First-principles data

Cd2Cs2SnTe4 (C2/m), -2% uniaxial strain parallel to [100]
functional: r²SCAN
lattice parameter along the a axis: 17.06 Å
b-axis length: 4.735 Å
lattice parameter c: 9.023 Å
volumetric mass density: 5.368 g/cm^3
average nearest-neighbour interatomic distance: 3.106 Å
shortest bond length from Te to its first coordination sphere: 2.768 Å

Ga2LaSc (P4/mmm), -1% uniaxial strain parallel to [001]
functional: r²SCAN
electronic density of states near the Fermi level (within about 0.2 eV): 0.564 states/eV per atom
mean Fermi velocity ⟨vF⟩: 4.100 10⁵ m/s
energy relative to the unstrained structure: 0.744 meV/atom
axial stress under uniaxial loading (tensile positive): -0.906 GPa

CaCo2Si2 (I4/mmm), biaxial ε∥ = +2.4%, (001) plane
functional: HSE
electronic density of states near the Fermi level (within about 0.2 eV): 0.227 states/eV per atom
energy relative to the unstrained structure: 14.62 meV/atom
avg. in-plane stress (+ = tension): 6.445 GPa

LaPtSbO6 (P312), +1.6% biaxial strain in the (0001) plane
functional: r²SCAN
theoretical energy gap: 2.69 eV

GaO6RuSr2 (Fm-3m)
functional: PBEsol+DMFT
remark: not the ground state
highest long-lived on-site d-electron moment in the paramagnetic (PM) phase: 2.347 μ_B
largest instantaneous d-electron local moment: 2.663 μ_B

W3MoSe2Te6 (P3m1), +2.4% uniaxial strain along [1-100]
functional: GGA-PBEsol
theoretical smallest direct gap: 0.272 eV

Co3CuNi2 (P4/mmm)
functional: vdW-DF-cx
electronic density of states near the Fermi level (within about 0.2 eV): 1.123 states/eV per atom
spin polarization ratio near the Fermi energy: -72.63 %
maximum local spin moment: 1.651 μ_B

HfNSc (P-6m2)
functional: PET-OMat-S (machine-learned potential)
wavenumber of the lowest-lying optical phonon at the Brillouin zone centre (negative if imaginary): 44.15 cm-1

GeLi2Se4Th (P2/m)
functional: PET-MAD-S 1.6 (machine-learned potential)
V/N: 23.4 Å³ per atom

AgCaCu4 (F-43m)
functional: vdW-DF2
electronic density of states near the Fermi level (within about 0.2 eV): 0.466 states/eV per atom

aluminum orthoniobate (Cmmm), +3% axial strain along [100] at fixed cross-section
functional: LDA
theoretical smallest direct gap: 1.340 eV

Pt2Sc3Sn3 (P-62m)
functional: r²SCAN
V/N: 20.4 Å³ per atom

PtTiTe3S (P3m1), on the lattice of PtPdTe3S
functional: r2SCAN+D3(BJ)
net spin moment: 0.06 Bohr magnetons per atom

famatinite Cu3S4Sb (I-42m), biaxial ε∥ = +1.6%, (100) plane
functional: GGA-PBEsol
remark: without LO-TO splitting
highest optical phonon frequency at Γ: 301 cm-1
experiment: Cu3S4Sb (I-42m): highest zone-centre phonon 340 cm⁻¹ (nanostructure, micro-Raman)

AuCl2INaRb3 (Pm), [100], [010] shear strain component = +1.5%
functional: DSH+SOC
theoretical energy gap: 4.60 eV

CuAgZnSnSe4 (I-4)
functional: r²SCAN
V/N: 24.7 Å³ per atom

Ag2PtZn (P4mm)
functional: HSE
remark: doubtful: it includes the strain energy of another functional's geometry
ΔHf: -0.24 eV per atom

In4As2PSb (I-4)
functional: PET-MAD-S 1.6 (machine-learned potential)
remark: without LO-TO splitting
highest optical phonon frequency at Γ: 291 cm-1

barium zinc oxide (Cmcm)
functional: GGA-PBEsol
ΔHf: -2.10 eV per atom

Al6Ga2Mn (P-62m)
functional: r2SCAN+rVV10
electronic density of states near the Fermi level (within about 0.2 eV): 0.321 states/eV per atom

MgSr5 (P4/mmm)
functional: PET-OMat-S (machine-learned potential)
GH: 7.68 GPa
VRH-averaged elastic modulus E: 19.28 GPa
single-crystal elastic constant C11: 24.73 GPa
single-crystal elastic constant C12: 4.23 GPa
single-crystal elastic constant C13: 10.48 GPa
single-crystal elastic constant C33: 18.15 GPa

As2CaO6 (P-31m)
functional: MACE-MPA-0 (machine-learned potential)
V/N: 12.0 Å³ per atom

Fe8MoW (Cmmm)
functional: PET-OMat-S (machine-learned potential)
V/N: 12.4 Å³ per atom

scheelite strontium tungsten oxide (I4_1/a), +1.5% axial strain along [110] at fixed cross-section
functional: GGA-PBEsol
wavenumber of the lowest-lying optical phonon at the Brillouin zone centre (negative if imaginary): 70.81 cm-1
average electronic part of the relative permittivity: 3.588
zero-frequency electronic refractive index (directional average): 1.894
experiment: unstrained SrWO4 (scheelite, I41/a): refractive index 1.8678 (single crystal, at 808 nm, along c, minimum deviation prism)

CaHfP (P4/nmm)
functional: PET-MAD-S 1.6 (machine-learned potential)
bulk modulus K: 81 GPa

Cu2O2Pb (C2/c)
functional: r²SCAN
remark: doubtful
average lattice thermal conductivity at room temperature: 2.939 W/m·K
isotopically pure lattice thermal conductivity κ_pure at room temperature, averaged over x, y and z: 2.954 W/m·K

AgInMg2O4 (I-42m)
functional: GGA-PBEsol
remark: doubtful
hole conductivity effective mass (directional harmonic mean): 2.160 m_e

Cu4HfPt (F-43m)
functional: SevenNet-l3i5 (machine-learned potential)
ΔHf: -0.38 eV per atom

Al3AsInPSb2 (Cm)
functional: r²SCAN
volumetric mass density: 4.244 g/cm^3
average nearest-neighbour interatomic distance: 2.514 Å
lattice parameter along the a axis: 14.11 Å
b-axis length: 4.209 Å
lattice parameter c: 7.293 Å
angle β between the conventional lattice vectors a and c: 99.91 degrees

Ba4PSb3Zn2 (Cm)
functional: HSE
average Sb-site bond length (2 nearest neighbors): 2.797 Å

MoS2Se2V (P3m1)
functional: rVV10
remark: without LO-TO splitting
highest optical phonon frequency at Γ: 405 cm-1

hafnium triselenide (P2_1/m), [100], [010] shear strain component = +1.5%
functional: HSE06+D3(BJ)
wavenumber of the lowest-lying optical phonon at the Brillouin zone centre (negative if imaginary): 51.59 cm-1